crystal; symmetry; case; experimental value; functional; total magnetic moment per atom [μB/atom]
K2UF6; P-62m; (10-10) surface, 11.3 Å film; -; PBEsol+U; 0.22
CoPd2Ni5; Immm; -; -; r2SCAN; 0.78
orthorhombic GdNi₄Si; Cmmm; -; saturation moment per atom = 1.2 μB (powder, 5 K, magnetisation in 50 kOe); HSE06; 1.06
MnAu₂Zn; -; (110)-cut slab, about 9 Å thick, with Pd for the outermost Au; -; PBEsol; 1.05